DFT results

gallium monoselenide, nanosheet by HSE06 hybrid DFT -> calculated band-gap energy 2.71 eV
Nb6C5N (P-31m) by SCAN -> calculated band-gap energy 0.00 eV
ScGeSbTeSe3 (Pm, no. 6) by rev-vdW-DF2 -> calculated band-gap energy 0.00 eV
TiCrSi2 (Imm2) by DFT (PBE) -> calculated band-gap energy 0.00 eV
CuAl2-type Ta2Ni, (101) face, thickness t = 9.6 Å by r2SCAN meta-GGA -> calculated band-gap energy 0.00 eV [measured: bulk Ta2Ni (C16, I4/mcm): band gap 0 eV (a metal, no gap)]
Sn2GeSTe2 (P3m1, no. 156) by HSE06 hybrid DFT -> calculated band-gap energy 0.32 eV
Lu-Hf-Zr compound LuHf2Zr (P-6m2, no. 187) by DFT (PBEsol) -> calculated band-gap energy 0.00 eV
TiSiO4 (Cmmm), (100) surface, 9.4 Å film by DFT (PBE) -> calculated band-gap energy 0.73 eV
Li-Mg-Au-Ga compound Li4Mg2AuGa (R3m, no. 160), (11-20) face, thickness t = 9.2 Å by WC -> calculated band-gap energy 0.00 eV
KNaI2 (R-3m), (11-20) surface, 7.1 Å film by HSEsol -> calculated band-gap energy 4.18 eV
rutile hafnium(IV) oxide by DFT (PBEsol) -> calculated band-gap energy 3.98 eV [measured: HfO2 (monoclinic, P21/c): band gap 6.0 eV (approximate)]
bcc columbium, (001) face, thickness t = 8.2 Å by DFT (PBEsol) -> calculated band-gap energy 0.00 eV [measured: bulk Nb (Im-3m): band gap 0 eV (a metal, no gap)]
sodium magnesium chloride (Na2MgCl4) (Pbam, no. 55) by HSE06@PBE -> calculated band-gap energy 6.40 eV
Co-Ni-Cu compound CoNiCu (P3m1, no. 156), (11-20) face, thickness t = 6.3 Å by DFT (PBE) -> calculated band-gap energy 0.00 eV
BaSeS (Cc, no. 9) by HSE06@PBE -> calculated band-gap energy 1.88 eV
SnGeSi10 (Pm, no. 6) by PBE0@PBE -> calculated band-gap energy 1.37 eV
bismuth oxyselenide (I4/mmm, no. 139), (101) face, thickness t = 11.2 Å by DFT (PBE) -> calculated band-gap energy 1.33 eV
indium aluminum gallium antimonide (InAl3GaSb5) (Pm, no. 6) by B3LYP -> calculated band-gap energy 1.43 eV
CuAu-ordered In0.5Ga0.5P (P-4m2, no. 115) by HSE06 hybrid DFT -> calculated band-gap energy 1.65 eV [measured: In0.5Ga0.5P (phase not stated): band gap 1.83 eV (p-type)]
Al6TeS2Se3, nanosheet by HSE06+D3(BJ) -> calculated band-gap energy 2.75 eV
ordered Ga0.4Al0.6As (Imm2, no. 44) by PBE0@PBE -> calculated band-gap energy 2.38 eV
ordered Si0.5Ge0.5O2 (Cmmm, no. 65), (100) face, thickness t = 6.1 Å by DFT (PBE) -> calculated band-gap energy 3.05 eV
Janus PtSeS (P3m1, no. 156) by vdW-DF2 -> calculated band-gap energy 0.00 eV
tungsten(IV) sulfide (P63/mmc, no. 194), nanosheet, 1L by DFT-LDA -> calculated band-gap energy 1.90 eV [measured: WS2 (P63/mmc): optical gap 1.98 eV (nanostructure, 1 layer, room-temperature photoluminescence)]